Simulation summary

crystal, symmetry, system, theory, result, lab value
SrZnPF, P4/nmm, -, hybrid DFT (HSE06), median of the optical transition energies 5.569 eV, -
Ni6SnSb, P-6m2, 1 + 1 superlattice, RPA@r²SCAN, formation energy from the elements -0.2 eV per atom, -
ordered CdSe0.25Te0.75, R3m, -, MACE-MPA-0 (machine-learned potential), formation energy from the elements -0.5 eV per atom, -
AlB2-type CaSi2, P6/mmm, -, hybrid DFT (HSE06), mean atomic volume 20 Å3/atom, CaSi2 (P-3m1): volume 22.25 Å³/atom (diffraction)